CuAu-ordered silver indium selenide (P-4m2) / HSE06 / volume: 28.2 Å³ per atom; vs experiment: AgInSe2 (I-42d): volume = 27.27 Å³/atom (diffraction)
HfCuSi2 (P4/nmm) / r2SCAN / volume: 15.1 Å³ per atom
Ca3MoN4 (Pmn21) / r2SCAN / volume: 16.3 Å³ per atom
YAgAl2 (R-3m) / r2SCAN / volume: 19.5 Å³ per atom
Mn5O8 (C2/m) / r2SCAN / volume: 10.3 Å³ per atom; vs experiment: volume = 10.42 Å³/atom (diffraction)
MgSi23 (Pm-3n) / r2SCAN / volume: 22.1 Å³ per atom
ZrTe4 (P4/mcc) / optB86b-vdW / volume: 30.9 Å³ per atom
RbN3 (P4/mmm) / r²SCANh / volume: 19.5 Å³ per atom
YSc2S3 (P-3m1) / r2SCAN / volume: 18.8 Å³ per atom
CaMo2O4 (Fd-3m) / r²SCAN+U+rVV10 / volume: 13.5 Å³ per atom
SrMg2N2 (P-3m1) / HSE06 / volume: 14.2 Å³ per atom
ZnGaPS (R3m) / r²SCANh / volume: 19.9 Å³ per atom
Ba2PdSi3 (Fmmm) / r2SCAN / volume: 25.7 Å³ per atom
B-phase vanadium dioxide / r2SCAN / volume: 11.3 Å³ per atom; vs experiment: volume = 11.42 Å³/atom (diffraction)
Zr2Ni (I4/mmm) / r2SCAN / volume: 18.5 Å³ per atom; vs experiment: Zr2Ni (I4/mcm): volume = 18.47 Å³/atom (diffraction)
Ba2As2O7 (barium pyroarsenate) (P-1) / PBE0 / volume: 17.0 Å³ per atom